DFT results

| crystal | symmetry | case | method | remark | result | expt. |
|---|---|---|---|---|---|---|
| ZnCd$_{5}$Se$_{3}$Te$_{2}$S | Pm | - | PBEsol | - | v$_{t}$ (polycrystal) 1.704 km s⁻¹; Debye temperature from elastic constants 186.9 K | - |
| Hg3STe2 | Imm2 | (010) surface, 6.7 Å film | r²SCAN | - | ionization energy 5.25 eV | - |
| (11-20)-oriented YAlCO surface | P6$_{3}$mc | 3.4 Å slab | PBEsol | - | surface energy 1.48 J/m2 | - |
| intermetallic Ni$_{6}$CuAl$_{5}$ | C2/m | Ga-on-Ni substitution (Ga$_{\mathrm{Ni}}$) (next to 7 Al, 1 Cu and 6 Ni), 1-in-12 replacement | r²SCAN | doubtful | energy of substitution 1.26 eV | - |
| Fr$_{2}$PtH$_{4}$ (francium platinum hydride) | I4/mmm | neutral H-site vacancy (V$_{\mathrm{H}}$), 28-atom host supercell | r²SCAN+rVV10 | - | total spin magnetic moment of the cell 1 μB; maximum local spin moment 0.119 μB | - |
| BaSrTe$_{2}$ (barium strontium telluride) | R-3m | (11-20)-oriented surface, 9.6 Å slab | HSE06 | - | computed band-gap energy 2.37 eV | - |
| Cs2Sr2AsBi | P4mm | neutral As interstitial, 24-atom cell | GW (G₀W₀@r²SCAN) | - | computed largest eigenvalue gap in the neighborhood of the Fermi level 0.843 eV; computed electronic gap between occupied and empty levels 0.843 eV | - |
| Ni$_{6}$BSn$_{2}$ | Fm-3m | - | MACE-MPA-0 (machine-learned potential) | - | G$_{H}$ 53.02 GPa; aggregate Young's modulus Y (VRH) 142.9 GPa; elastic stiffness constant C$_{11}$ 224.1 GPa; elastic stiffness constant C$_{12}$ 122.9 GPa; elastic stiffness constant C$_{44}$ 54.68 GPa; polycrystalline Poisson's ratio ν (Hill average) 0.348 | - |
| (101)-oriented intermetallic Zr$_{4}$PdAg surface | P4/mmm | 12.6 Å slab | r²SCAN | - | work function 3.25 eV | - |
| NbTe$_{5}$ (niobium telluride) | Cmcm | neutral Te-site vacancy (V$_{\mathrm{Te}}$) (6-fold site), 36-atom cell, Nb-rich growth conditions | mBEEF | doubtful: it includes the strain energy of another functional's geometry | energy of formation 0.17 eV | - |
| Si$_{5}$C$_{3}$ | P3m1 | - | MS-PBEl | doubtful: it includes the strain energy of another functional's geometry | formation energy from the elements 0.14 eV/atom | - |
| PtPdTe3S | - | Cu substituting for Pt in a sheet, 1 in 4 | vdW-DF-cx | doubtful | work function 4.67 eV | - |
| SrGe2Br6 | C2/m | - | PET-MAD-S 1.6 (machine-learned potential) | doubtful: it includes the strain energy of another functional's geometry | formation energy from the elements -1.28 eV/atom | - |
| Ga2AlN3 | P-4m2 | neutral N vacancy (site 1 of 3), 48-atom cell | PBEsol | doubtful: the moment doesn't fit the electron count, so bands are partly filled on this k-mesh | total spin magnetic moment of the cell 0.852 μB; maximum local spin moment 0.039 μB | - |
| Ti2OsRu3Si2 | Pn-3m | - | r²SCAN | - | energy relative to the composition-weighted average of TiRu$_{2}$Si and TiOs$_{2}$Si in their Fm-3m forms 0.167 meV per atom | - |
| YAg2In | - | (110) film, about 10 Å thick, with Cd for the outermost Ag | HSE06 | - | computed band-gap energy 0.00 eV | - |
| LuF3 | Pm-3m | S substituting for F, 1 in 24 | HSE06 | doubtful: it includes the strain energy of another functional's geometry | energy of substitution 5.83 eV | - |
| LaBiO$_{4}$ (lanthanum bismuth oxide) | C2/c | (001)-oriented surface, 8.3 Å slab | HSE12 | - | computed smallest direct gap 2.864 eV | - |
| hexagonal Cr$_{2}$N | - | Mn-on-Cr substitution (Mn$_{\mathrm{Cr}}$), 1-in-18 replacement | PBEsol | - | D(E) averaged from about 0.4 eV below to about 0.4 eV above E$_{F}$ 1.056 states/eV per atom; spin polarization around the Fermi energy -0.22 %; total spin magnetic moment of the cell 0.826 μB; maximum local spin moment 1.222 μB | - |
| CrClBr$_{2}$ | C2/m | free-standing 2D crystal, layer number N = 1 | rev-vdW-DF2 | - | maximum local spin moment 2.884 μB | - |
| (100)-oriented Ag$_{3}$AsSe$_{4}$ surface | Pmn2$_{1}$ | 4.0 Å slab | HSE06 | - | surface energy 0.32 J/m2 | - |
| Hf4MoPd | P4/mmm | (101) surface, 9.4 Å film | r²SCAN | - | mean nearest-neighbour distance 2.761 Å; z$_{max}$ − z$_{min}$ of the slab's atomic positions 8.257 Å; minimum distance between any two atoms 2.659 Å | - |
| Si$_{2}$Te$_{3}$ | P-31m | free-standing 2D crystal, 2 ML | LDA | - | D(E) averaged from about 0.2 eV below to about 0.2 eV above E$_{F}$ 0.376 states/eV per atom | - |
| Mn$_{5}$FeGe$_{3}$ (manganese iron germanide) | P6$_{3}$/mcm | Mo-on-Mn substitution (Mo$_{\mathrm{Mn}}$) (11-fold site), 1-in-20 replacement | HSE06 | - | D(E) averaged from about 0.4 eV below to about 0.4 eV above E$_{F}$ 0.319 states/eV per atom; spin polarization around the Fermi energy -33.70 %; total spin magnetic moment of the cell 74.32 μB; maximum local spin moment 3.629 μB | - |
| Zr$_{3}$Ti$_{3}$GaBiSb | P-6 | - | PBEsol | - | formation energy from the elements -0.58 eV/atom | - |
| SrCaCu$_{2}$Cl$_{8}$ (strontium calcium copper chloride) | I422 | - | PET-OMat-S (machine-learned potential) | - | volume 24.4 Å³ per atom | - |
| AuSn | Pnma | - | PBEsol | - | volume 21.3 Å³ per atom | AuSn (P63/mmc): volume 22.35 Å³/atom (diffraction) |
| stannite Cu2CdSiTe4 | I-42m | Be substituting for Cu, 1 in 8 | r²SCAN | - | a 6.160 Å; lattice parameter c 11.85 Å; mean distance between the dopant and its 4 nearest neighbours 2.503 Å; ΔV/V (per-atom volumes) 0.284 % | - |
| CdTe | P42/mnm | (001) surface, 11.5 Å film | r²SCAN | - | ionization energy 5.49 eV | CdTe (phase not stated): ionisation energy 5.78 eV (p-type, quoted as hole affinity) |
| CoNiGe (cobalt nickel germanide) | Pmc2$_{1}$ | neutral Ni-on-Ge antisite (Ni$_{\mathrm{Ge}}$) (next to 3 Co and 7 Ni), 24-atom host supercell | r²SCAN | - | D(E) averaged from about 0.4 eV below to about 0.4 eV above E$_{F}$ 0.683 states/eV per atom; spin polarization around the Fermi energy -39.59 %; total spin magnetic moment of the cell 9.995 μB; maximum local spin moment 1.448 μB | - |
| intermetallic SrLa$_{2}$Sn$_{2}$ | P4/mbm | - | r²SCAN+SOC | - | formation energy from the elements -0.78 eV/atom | - |
| intermetallic NbRuPt$_{2}$ | P4/mmm | neutral H interstitial (H$_{\mathrm{i}}$), 32-atom host supercell | TASK | - | D(E) averaged from about 0.4 eV below to about 0.4 eV above E$_{F}$ 0.520 states/eV per atom | - |